compound	symmetry	case	observed	functional	result
ThGa₂	I4₁/amd, tetragonal	ε_biax = +1.6% in the (001) plane	unstrained ThGa2 (I41/amd): a = 4.237, c = 14.67 Å (diffraction)	r²SCAN	a-axis lattice constant 4.336 Å; lattice constant c 14.49 Å; density ρ 9.057 g/cm³; mean nearest-neighbour distance 2.701 Å; shortest Th–X distance (X in the first shell) 3.239 Å; longest center-to-vertex distance in the Th coordination polyhedron 3.298 Å
ordered InGa₀.₅Al₀.₅O₃	R3, rhombohedral	-	-	GGA-PBEsol	a-axis lattice constant 5.236 Å; lattice constant c 13.76 Å; density ρ 6.440 g/cm³; mean nearest-neighbour distance 1.977 Å; shortest In–X distance (X in the first shell) 2.081 Å; longest center-to-vertex distance in the In coordination polyhedron 2.287 Å